Calculated properties

## B2 TiRu (Pm-3m, No. 221)
GGA-PBEsol results
mean density of states in a window of roughly ±0.2 eV centred on EF: 0.263 states/eV per atom
mean Fermi velocity ⟨vF⟩: 6.853 10⁵ m/s
arithmetic mean of the Voigt and Reuss shear moduli: 117.0 GPa
Hill-averaged Young's modulus: 301.1 GPa
elastic modulus C11: 450.6 GPa
elastic modulus C12: 127.8 GPa

## PbFCl-type LaOI (P4/nmm)
GGA-PBE results
cell volume per atom: 29.4 Å³ per atom
measured: volume 26.12 Å³/atom (diffraction)